{"compound": "Al6BaRh", "space_group": "P4/mmm", "system": "point defect Tl_Al (next to 5 Al), 1 in 24", "method": "PET-OMAD-S (machine-learned potential)", "substitution energy E_sub [eV]": 0.05}
{"compound": "CuIn2MnS4", "space_group": "I-42m", "system": "point defect Tl_In, 1 in 8", "method": "HSE12s", "largest local magnetic moment (spin contribution) [μB]": 4.529}
{"compound": "HfZr3Se6Te2", "space_group": "P3m1", "system": "Br substituting for Se (site 2 of 6), 1 in 18", "method": "rVV10", "mean density of states in a window of roughly ±0.4 eV centred on EF [states/eV per atom]": 0.287}
{"compound": "BaGe2Pd", "space_group": "R-3m", "system": "point defect v_Ge[0], 52-atom cell", "method": "HSE06 hybrid DFT", "mean density of states in a window of roughly ±0.4 eV centred on EF [states/eV per atom]": 0.286}
{"compound": "Ba4P2O", "space_group": "Cmce", "method": "HSE06 hybrid DFT", "volume per atom [Å^3/atom]": 31.7}
{"compound": "CoTi4Zr(110) surface", "space_group": "P4/mmm", "system": "4.2 Å film", "method": "r2SCAN meta-GGA", "electron work function [eV]": 3.96}
{"compound": "Br6CdV2", "system": "neutral vanadium antisite on the Br site (next to 3 V) in a sheet, 27-atom cell, from the pure elements", "method": "DFT (PBEsol)", "remark": "not the ground state; doubtful", "formation enthalpy [eV]": 5.00}
{"compound": "Hg3Zn2SeTe4", "space_group": "Imm2", "system": "neutral Hg vacancy (site 3 of 3), 30-atom cell", "method": "BLYP", "theoretical HOMO-LUMO energy gap ΔEHL [eV]": 0.000}
{"compound": "MgCdZn6O8", "space_group": "P3m1", "system": "neutral Zn vacancy (site 2 of 2), 32-atom cell", "method": "r2SCAN meta-GGA", "avg. 1NN radial relaxation around the defect (+ outward, − inward) [Å]": 0.163, "maximum atomic displacement in the host lattice [Å]": 0.310}
{"compound": "SeTe6Zn7", "space_group": "R3m", "system": "point defect v_Te[0] (site 1 of 6), 42-atom cell", "method": "DFT (PBEsol)", "avg. 1NN radial relaxation around the defect (+ outward, − inward) [Å]": -0.418, "maximum atomic displacement in the host lattice [Å]": 0.874}
{"compound": "SrPdZnGe2", "space_group": "I-4m2", "method": "r2SCAN meta-GGA", "mean density of states in a window of roughly ±0.4 eV centred on EF [states/eV per atom]": 0.318}
{"compound": "BaAg3Sb2", "space_group": "P-1", "system": "neutral Ag vacancy (next to 7 Ag and 3 Sb), 24-atom cell, from the pure elements", "method": "MACE-MPA-0 (machine-learned potential)", "formation enthalpy [eV]": 0.22}
{"compound": "BCo4U", "space_group": "P6/mmm", "method": "DFT (PBEsol)", "remark": "doubtful", "mean density of states in a window of roughly ±0.4 eV centred on EF [states/eV per atom]": 1.220, "electron spin polarization in an energy window around EF [%]": -31.80, "largest local magnetic moment (spin contribution) [μB]": 1.092}
{"compound": "BaSr4Au2O8", "space_group": "I4/mmm", "method": "SevenNet-l3i5+D3(BJ) (machine-learned potential)", "Debye characteristic temperature from elastic data [K]": 287.6}
{"compound": "anatase HfO2", "space_group": "I41/amd", "system": "(110) surface, 5.6 Å film", "expt.": "bulk HfO2 (monoclinic, P21/c): smallest direct gap 5.61 eV (powder, 300 K, diffuse reflectance)", "method": "DFT (PBEsol)", "theoretical min. direct gap [eV]": 3.889}
{"compound": "MgAgSb", "space_group": "I-4c2", "method": "HSE06 hybrid DFT", "E_f [eV atom⁻¹]": -0.30}
{"compound": "AlGaN10Sc6Y2", "space_group": "C2", "method": "DFT (PBEsol)", "remark": "doubtful: the gap is so narrow that the bands may be inverted", "average electron effective mass [m_0]": 0.26}
{"compound": "Nb10Ti(001) surface", "space_group": "C2/m", "system": "18.5 Å film", "method": "r2SCAN+D3(BJ)-ATM", "electron work function [eV]": 3.69}
{"compound": "MgO3Si", "space_group": "Imm2", "system": "point defect S_O (site 1 of 4), 1 in 18", "method": "SevenNet-l3i5 (machine-learned potential)", "substitution energy E_sub [eV]": 4.77}
{"compound": "BaF8Sn2V(110) surface", "space_group": "P-1", "system": "10.4 Å film", "method": "DFT (PBEsol)", "largest local magnetic moment (spin contribution) [μB]": 2.215}
{"compound": "Ba2O8Zr3", "space_group": "C2/m", "system": "point defect v_O[0] (site 1 of 3), 26-atom cell, from the pure elements", "method": "SevenNet-0 (machine-learned potential)", "formation enthalpy [eV]": 6.17}
{"compound": "monoclinic LaO4Ta", "system": "point defect Cd_La, 1 in 4", "method": "mBJ", "total spin moment ms of the cell [μB]": 1, "largest local magnetic moment (spin contribution) [μB]": 0.646}
{"compound": "AgNiSe3(010) surface", "space_group": "C2/m", "system": "5.8 Å film", "method": "r2SCAN meta-GGA", "electron work function [eV]": 5.47}
{"compound": "HfNTa", "space_group": "P4/nmm", "method": "MACE-MPA-0 (machine-learned potential)", "E_f [eV atom⁻¹]": -1.17}